Calculated properties

With r²SCAN, we obtain for tetragonal NiP4 (space group I41/a) a mass density of 3.73 g/cm3, an energy relative to the most stable decomposition products of 45 meV atom⁻¹, an E_coh of 3.86 eV per atom and an electronic density of states at the Fermi level N(EF) of 0.01 per eV per atom.
Calculations on tetragonal CrSCl (space group I41md) (transition: Curie) with PBE force theorem yield a θCW (magnetic force theorem) of 273 K, a spin-wave bandwidth (magnetic force theorem) of 91 meV and a force-theorem spin wave stiffness coefficient of 66 meV Å².
Calculations on orthorhombic Al2O3 (space group Pbcn) (temperature: 300) with Boltzmann equation in r²SCAN yield an average lattice thermal conductivity at room temperature (r2SCAN) of 20.88 W/(m·K), a worst-direction phonon thermal conductivity kph at room temperature (Boltzmann transport, r2SCAN) of 19.51 W/(m·K), a ratio of κL in the most conductive direction to that in the least conductive at room temperature (Boltzmann transport, r²SCAN) of 1.20 and a relative coherence contribution to the lattice thermal conductivity at room temperature (BTE, r2SCAN) of 4 %. When Al2O3 (α, R-3c) is measured, the thermal conductivity is 40 W/(m K) (approximate).
With r²SCAN, we obtain for LiPdPtBe (space group F-43m) a r2SCAN electron-phonon resistivity at room temperature in the lowest-resistivity direction of 3.85 micro-ohm cm, a resistivity anisotropy ρ_max/ρ_min (r2SCAN) of 1, a ρph(77 K) from Ziman's formula with r2SCAN of 0.52 micro-ohm cm, a r2SCAN phonon-limited TCR at room temperature of 0.40 % per K, a τ_Drude (300 K, r2SCAN) of 26.0 fs and a plasma energy ħω_p (r2SCAN) of 6.99 eV.
With r²SCAN, we obtain for BaAu4Sn12 (space group Im-3) a ΔHf of -0.2 eV per atom.
Calculations on hexagonal CsClF2 (space group P63/mmc) with HSE06 yield a calculated smallest direct gap of 5.59 eV, a mass density of 2.76 g/cm3 and an energy relative to the most stable decomposition products of -76 meV atom⁻¹.
Calculations on hexagonal CaHCl (space group P-6m2) with G0W0 from r²SCAN yield a calculated G0W0+SOC direct band gap of 7.27 eV and a calculated offset of the smallest direct gap above the band gap in G0W0 with SOC of 1.06 eV.
With r²SCAN, we obtain for Li3TiSbO6 (space group C2) a calculated band-gap energy of 3.4 eV.
Calculations on LiBaCl3 (space group Imma) with PBE0 yield a calculated band-gap energy of 6.8 eV.
With r²SCAN, we obtain for tetragonal Pd4BaAs4 (space group I4/m) a magnetic moment per atom of 0.0 Bohr magnetons per atom.
With r²SCAN+rVV10, we obtain for monoclinic Sn3ZnCuP5 (space group C2) a heavier-carrier mean m* of 0.32 mₑ.
Calculations on cubic AlFrSiO4 (space group F-43m) with HSE06 yield a calculated band-gap energy of 6.3 eV.
Calculations on Ca2Hg (space group Pnma) with r²SCAN+rVV10 yield a minimum ħω_p over polarizations of 2.18 eV, a solar absorptance αs (flat surface) of 34 %, a LSPR quality factor −ε′/ε″ (λ = 300 nm) of 0.06 and an ωp,mid/ωp,max (principal values) of 0.59.
Calculations on triclinic Ga3Ru2CoGe2 (space group P-1) with PBE yield a magnetic moment per atom of 0.0 Bohr magnetons per atom.
Calculations on tetragonal Pt4SiH2 (space group I4/mmm) with r²SCAN yield an average volume per atom of 13 Å^3/atom.
Calculations on orthorhombic SbO2 (space group Pnna) with r²SCAN+rVV10 yield an average volume per atom of 13 Å^3/atom. Experiment gives SbO2 (Pnna) a volume of 12.77 Å³/atom (diffraction).